DFT results

Crystal & Space group & Case & measured & Functional & Remark & Result \\
\hline
Cs4Sn3PbSb4 & P3m1 & -2.4% biaxial strain in the (10-10) plane & - & hybrid DFT (HSE06) & - & c lattice constant 6.893 Å; crystallographic density Dx 5.369 g/cm3; average nearest-neighbor distance 3.194 Å; minimum distance from Pb to its nearest neighbors 2.984 Å; maximum first-shell Pb–neighbour separation r_max 3.028 Å; ε⊥ (normal to the (10-10) plane) 1.928 % \\
BeCd₂Se₃ & No. 156 & - & - & MS0 & - & theoretical min. direct gap 1.377 eV \\
Ca₂ZrSnN₄ & No. 10 & at 4 GPa & - & DFT (PBEsol) & doubtful & ε∞ (isotropic average) 9.011; direction-averaged n(0) 3.002 \\
WCu3Al4 & Cmmm & - & - & hybrid DFT (HSE06) & - & V/N 13.7 Å3/atom \\
LaWO4 & Cmmm & - & - & hybrid DFT (HSE06) & - & V/N 14.3 Å3/atom \\
PbFBr & P4/nmm & - & - & DFT (PBEsol) & - & lowest zone-center optical phonon frequency (negative if imaginary) 41.66 1/cm \\
BaScPd₂Ga₂ & No. 164 & using the BaYPd₂Ga₂ cell parameters & - & DFT (r2SCAN) & - & 300 K lattice-scattering resistivity in the basal plane 40.70 μΩ cm; e-ph resistivity at 300 K (I ∥ c) 252.2 μΩ cm; λe-ph 0.659; electron mean free path at 300 K 3.042 nm \\
Ni₂AuIn & No. 123 & - & - & optPBE-vdW & without LO-TO splitting & maximum zone-center phonon frequency (no LO-TO splitting) 205 1/cm \\
PdNi2AgSn2 & Cmmm & +2.4% biaxial strain in the (100) plane & - & AM05 & - & electronic DOS in a window of about ±0.2 eV centered on the Fermi energy 0.501 states/eV per atom; E_strained − E_unstrained 9.468 meV/atom; mean biaxial stress (tension positive) 3.777 GPa \\
HfZrS₂Se₂ & No. 8 & under uniaxial strain of +3% in the [010] direction & - & HSE06+D3 & - & maximum first-shell S–neighbour separation r_max 2.571 Å; average transverse strain -0.529 % \\
AlB2 & P6/mmm & -0.5% uniaxial strain along [0001] & unstrained AlB2 (hexagonal AlB2-type, P6/mmm): highest zone-centre phonon = 980 cm⁻¹ (Raman scattering) & HISS & without LO-TO splitting & maximum zone-center phonon frequency (no LO-TO splitting) 1042 1/cm \\
SrO₂ & No. 71 & - & - & DFT (LDA) & - & ε∞ (isotropic average) 3.286; direction-averaged n(0) 1.813 \\
SrRhCoAs₂ & No. 119 & - & - & r2SCAN+rVV10 & - & theoretical energy band gap 0.00 eV \\
LiYTe₂ & No. 156 & - & - & DFT (PBEsol) & - & theoretical min. direct gap 1.977 eV \\
LiCu₃TiSe₄ & No. 215 & - & - & DFT (r2SCAN) & without LO-TO splitting & maximum zone-center phonon frequency (no LO-TO splitting) 346 1/cm \\
Mg₂Sc₆NO & No. 225 & - & - & AM05 & - & V/N 17.9 Å3/atom \\
BeZnS2 & Pmn21 & - & - & r2SCAN+SOC & doubtful & hole effective mass (harmonic mean over directions) 0.554 m0 \\
HfZrS4 & P2/m & -2.4% biaxial strain in the (001) plane, other dimensions held & - & HSE06+D3(BJ) & - & theoretical min. direct gap 1.658 eV \\
TaNb₂CN₂ & No. 8 & - & - & DFT (r2SCAN) & - & λe-ph 0.356; electron mean free path at 300 K 5.341 nm \\
HfTiCo₂W₂ & No. 44 & - & - & PET-OMat-S (machine-learned potential) & - & bulk elastic modulus 203 GPa \\
SrCa₂Zn & No. 123 & - & - & PET-OMat-S (machine-learned potential) & - & bulk elastic modulus 19 GPa \\
Ga₃AlP₃Sb & No. 38 & - & - & WC & - & ΔHf -0.32 eV/atom \\
Tl₃NbSe₄ & No. 217 & - & - & DFT (r2SCAN) & - & V/N 31.5 Å3/atom \\
BaNbBiO₆ & No. 149 & - & - & PET-MAD-S 1.6+D3(BJ) (machine-learned potential) & - & lowest zone-center optical phonon frequency (negative if imaginary) 68.22 1/cm \\
Rb₂AuCl & No. 166 & - & - & DFT (PBEsol) & - & static dielectric constant 6.0 \\
Sn₃Hg₂PbS₆ & No. 162 & - & - & PET-MAD-S 1.6 (machine-learned potential) & doubtful: the cell and its end members may not have kept one structure & alloy formation enthalpy from the P-3m1 parent compounds SnHgS₂ and SnPbS₂ 93.14 meV/atom \\
Ta₂Nb₂CN & No. 156 & - & - & DFT (r2SCAN) & - & electronic DOS in a window of about ±0.2 eV centered on the Fermi energy 0.381 states/eV per atom; directionally averaged bare plasma frequency 5.243 eV; ωp (basal plane) 4.984 eV; Drude plasma energy ħω_p along the c axis 5.726 eV; product of resistivity and electron mean free path, averaged over directions 11.26 10⁻¹⁶ Ω m²; in-plane ρ0 × λ (⊥ c) 12.16 10⁻¹⁶ Ω m² \\
In₃GaSe₂S₂ & No. 160 & +2% equibiaxial strain in (0001) & - & rev-vdW-DF2 & - & E_strained − E_unstrained 5.395 meV/atom; mean biaxial stress (tension positive) 1.592 GPa \\
Cs2K3NaH4F2 & C2 & - & - & hybrid DFT (HSE06) & - & theoretical energy band gap 4.21 eV \\
HfMoS₃Te & No. 156 & - & - & revTPSS & - & electronic DOS in a window of about ±0.2 eV centered on the Fermi energy 0.307 states/eV per atom \\
Sc₂Hf₃N₄ & No. 164 & - & - & DFT (PBEsol) & - & elastic tensor component C44 91.11 GPa; Poisson's ratio (Hill) 0.262; polycrystalline longitudinal elastic wave velocity vl 6.069 km/s; transverse elastic wave velocity in the polycrystal 3.449 km/s; Debye temperature ΘD from the average sound velocity 491.5 K \\
MgCdSi₂As₄ & No. 82 & - & - & DFT (r2SCAN) & - & a 5.913 Å; c lattice constant 10.82 Å; crystallographic density Dx 4.323 g/cm3; average nearest-neighbor distance 2.429 Å \\